Cd<sub>3</sub>In<sub>2</sub>SiO<sub>8</sub> [Cm, no. 8]
functional: HSE06@PBE
theoretical band gap: 1.6 eV

In5AlN6 [P-4m2], +0.75% biaxial strain in the (001) plane
functional: mBJ
theoretical band gap: 1.0 eV

cubic perovskite YAlO<sub>3</sub>
functional: WC
theoretical band gap: 2.8 eV

HfNF [F-43m, no. 216]
functional: HSE
theoretical band gap: 5.5 eV

ordered Si<sub>0.5</sub>Ge<sub>0.5</sub> [Pmma, no. 51]
functional: r²SCAN
theoretical band gap: 0.6 eV
observed: Si0.5Ge0.5 (alloy, amorphous): optical gap = 1.43 eV (film, hydrogenated a-Si,Ge:H, about 50 at.% Ge, magnetron sputtered, Tauc plot)

Ba<sub>2</sub>ZrSnO<sub>6</sub> [Fm-3m, no. 225], under +3.6% shear between [001] and [110]
functional: LDA (VWN)
theoretical band gap: 4.0 eV
observed: unstrained BaZr0.5Sn0.5O3 (alloy, Pm-3m): band gap = 4.2 eV (UV-vis diffuse reflectance at room temperature)

SrZrN2 [R-3m]
functional: HSE06@PBE
theoretical band gap: 1.3 eV

MgSnZn<sub>2</sub>O<sub>4</sub> [P3m1, no. 156]
functional: DFT-LDA
theoretical band gap: 0.0 eV